Calculations on wurtzite Al0.75Sc0.25N with 8.33% La on the cation sublattice (film orientation (0001), -3% biaxial strain, Al32Sc12La4N48 simulation cell, one quasi-random structure) with LDA (remark: not checked against measurements) yield a lattice constant a of 3.173 Å and a lattice constant c of 5.187 Å.

Calculations on AuCu3-type lanthanum tristannide with r2SCAN yield a lattice constant a of 4.801 Å. Measurements on it find a = 4.769 Å.